[GGA-PBE] NiRu3 (Cmc21), -1% uniaxial strain along [001]: density of states within about 0.2 eV of the Fermi level = 1.078 states/eV per atom, energy relative to the unstrained cell = 1.574 meV/atom, uniaxial stress, positive in tension = -4.089 GPa
[GGA-PBEsol] Sn3GeS8, sheet: hole mass (harmonic mean over directions) = 0.410 m_e
[r²SCAN] B2 caesium chloride (remark: doubtful: it includes the strain energy of another functional's geometry): energy relative to the rocksalt structure = -1.63 meV/atom
[r²SCAN] HgHF (F-43m): calculated band gap = 1.17 eV
[GGA-PBE] GeSi3 (R3m), -1.5% biaxial strain in the (0001) plane: lattice constant a = 3.861 Å, lattice constant c = 19.31 Å, density = 3.135 g/cm³, mean distance to the nearest neighbour = 2.370 Å, shortest distance from Ge to its first shell of neighbours = 2.387 Å, longest distance from Ge to its first shell of neighbours = 2.429 Å
[PBEsol+D3(BJ)] potassium tetrafluorogallate (I4/mcm): mean electron effective mass = 0.70 electron masses
[GGA-PBEsol] dilanthanum tricarbide (I-43d), -0.5% uniaxial strain along [111]: calculated band gap = 0.00 eV [measured: unstrained La2C3 (I-43d): band gap = 0 eV (a metal, no gap)]
[GGA-PBEsol] Cu2NBr (P-4m2): density = 5.803 g/cm³, mean distance to the nearest neighbour = 2.065 Å, lattice constant a = 3.293 Å, lattice constant c = 5.831 Å, mean distance from the Br site to its 4 nearest neighbours = 2.574 Å
[PBE+D3(BJ)] Sn3Cd3Zn2O8 (P4mm), at 2 GPa: lattice constant a = 3.973 Å, lattice constant c = 14.96 Å, density = 6.696 g/cm³, mean distance to the nearest neighbour = 2.156 Å, shortest distance from Sn to its first shell of neighbours = 2.207 Å, longest distance from Sn to its first shell of neighbours = 2.322 Å
[GGA-PBEsol] GaInN2 (P3m1), +1.2% uniaxial strain along [0001]: mean transverse strain = -0.300 %
[GGA-PBEsol] Cu2HfSc (P4/mmm), +0.5% uniaxial strain along [100]: calculated band gap = 0.00 eV
[HSE06] GaInScN3 (P-3m1): calculated smallest direct gap = 2.312 eV
[PBE+D3(BJ)] HfPtS4 (P2/m), -1% biaxial strain in the (100) plane: lowest optical phonon at the zone centre (negative if imaginary) = -83.08 cm⁻¹
[WC] indium(II) selenide, freestanding sheet: electron affinity = 4.30 eV
[PBE+D3(BJ)] Ga4TeSe2S (R3m), -0.75% uniaxial strain along [11-20]: lattice constant a = 3.812 Å, lattice constant c = 47.56 Å, density = 4.987 g/cm³, mean distance to the nearest neighbour = 2.463 Å, shortest distance from S to its first shell of neighbours = 2.406 Å, longest distance from S to its first shell of neighbours = 2.415 Å
[r²SCAN] ZnGe3O7 (C2) (remark: doubtful): hole mass (harmonic mean over directions) = 1.748 m_e
[MACE-MPA-0 (machine-learned potential)] FeCo (Pmm2), -3% biaxial strain in the (001) plane: volume = 11.2 Å³ per atom [measured: unstrained FeCo (Pm-3m): volume = 11.66 Å³/atom (diffraction)]
[PET-OMAD-S (machine-learned potential)] Ga3P2Sb (P3m1), -3% biaxial strain in the (0001) plane: volume = 21.7 Å³ per atom
[MACE-MPA-0+D3(BJ) (machine-learned potential)] GaAl3O6 (R-3), +2% biaxial strain in the (0001) plane: energy relative to the unstrained cell = 12.14 meV/atom, mean in-plane stress, positive in tension = 9.932 GPa
[GFN1-xTB (tight binding)] CoNi3Si4 (Pm), +3% biaxial strain in the (010) plane, other dimensions held (remark: doubtful: it relaxed to a cell whose proportions differ from the given one's by over 8%): energy relative to the unstrained cell = 18.31 meV/atom, mean in-plane stress, positive in tension = 6.737 GPa
[rigid-ion Morse (force field)] SnGe2SiO8 (Pm), -1.5% uniaxial strain along [010]: volume = 9.7 Å³ per atom
[MACE-MPA-0 (machine-learned potential)] LiMg2Ag (Fm-3m), +1.5% uniaxial strain along [111]: volume = 18.8 Å³ per atom
[WC] AgGa (Pm-3m): calculated band gap = 0.00 eV
[GGA-PBE] CuNi2Co (P4mm), -3% biaxial strain in the (001) plane, other dimensions held: net magnetic moment = 0.63 μB per atom